crystal & space group & system & theory & remark & ionization potential [eV] & measured \\
\hline
CdHg$_2$S$_3$ (11$\bar{2}$0) surface & P3m1, no. 156 & 4.2 Å film & PBEsol & - & 5.63 & - \\
FeC2N2Te2 & C2/m & sheet, 1 layer & LDA & - & 4.40 & - \\
ordered Ga$_{0.5}$Al$_{0.5}$As (100) surface & C2, no. 5 & 20.3 Å film & PBE0@PBE & - & 5.86 & - \\
ordered InSe$_{0.5}$S$_{0.5}$ & R3m, no. 160 & freestanding sheet, 3 layers & PBE+D3(BJ) & doubtful & 5.96 & - \\
wurtzite ZnO & P63mc & (10-10) surface, 8.5 Å film & PBE & - & 5.79 & ionisation energy 7.82 eV ((10-10) face) \\
PbSnSe$_2$ (11$\bar{2}$0) surface & R$\bar{3}$m, no. 166 & 17.3 Å film & HSE06 & - & 4.66 & - \\
ordered PbS$_{0.6}$Te$_{0.4}$ (11$\bar{2}$0) surface & R$\bar{3}$m, no. 166 & 4.3 Å film & LDA & - & 4.80 & - \\
AlBN$_2$ (11$\bar{2}$0) surface & P3m1, no. 156 & 5.7 Å film & WC & - & 5.12 & - \\